hybrid DFT (HSE06) gives NiZr19Br19 [R-3] a calculated bandgap of 0.00 eV. r2SCAN+rVV10 gives Zn4S3Cl2 [I-4m2] a volumetric mass density of 3.79 g cm⁻³, an E_hull (compound itself excluded from the hull) of 4 meV per atom and a crystal binding energy relative to isolated atoms of 3.18 eV per atom. DFT (r2SCAN) gives the (100) surface of TiCl4 [P21/c] (remark: on (100), nearest to Cl and Ti) a dissociative adsorption barrier of gas-phase H2 (r2SCAN) of 1.81 eV, an energy of the H2 dissociation transition state with the r2SCAN functional of 1.81 eV and a r2SCAN final-state (FS) energy of H2 split into neighbouring adsorbates of 1.76 eV. RPBE predicts that the (10-17) LaCu4P2 surface [R-3m, #166] (remark: relaxed again to a volume 11% larger than its try's) has a DFT-RPBE adsorption energy E_ads of H of -0.46 eV, a CH3 adsorption energy (RPBE) of 0.84 eV and an energy of adsorption of H minus that of CH3 using the Hammer–Hansen–Nørskov revised PBE (RPBE) functional of -1.29 eV. DFT (r2SCAN) gives Ag2MgGeO4 [Pc, #7] a ΔE_f of -1.49 eV per atom. DFT (r2SCAN) predicts that the (151) Nd3Ni2In2Sn5 surface [Cmmm, #65] (treated as non-magnetic) has a surface energy γ of 0.80 J/m2. hybrid DFT (HSE06) gives Ba3SrRu2O9 [P6_3/mmc, #194] a calculated smallest direct gap of 2.67 eV. DFT (r2SCAN) gives SrIr2 [P6_3/mmc, #194] a ΔE_f of -0.32 eV per atom. r2SCAN+rVV10 gives MgBe3Te4 [I-42m, #121] a shear modulus of 30 GPa and a modulus of elasticity in tension of 75 GPa. r2SCAN+rVV10 predicts that FeSbSe [P21/c] has a net magnetic moment μ of 0.00 Bohr magnetons per atom. hybrid DFT (HSE06) gives Bi12RhTa2ReO28 [P1, #1] a calculated bandgap of 2.26 eV. DFT (r2SCAN) gives ScHf6Sn2N6 [P-3m1, #164] a mean atomic volume of 13.8 Å³ per atom. In experiments on In2Se3 (beta' (monoclinic, layered), C2/m), the bulk modulus is 41.7 GPa (powder, synchrotron XRD in diamond anvil cell). DFT (r2SCAN) predicts that 3R beta-In2Se3 has a compression modulus of 26 GPa. DFT (r2SCAN) predicts that the (221) Gd3ZrO5N surface [Cmc2_1, #36] (remark: may be polar) has a surface energy γ of 1.25 J/m2. r2SCAN+D4 predicts that BiAs [R32, #155] has a ΔE_f of 0.05 eV per atom. DFT (r2SCAN) predicts that rock-salt ThGe has a ΔE_f of -0.92 eV per atom.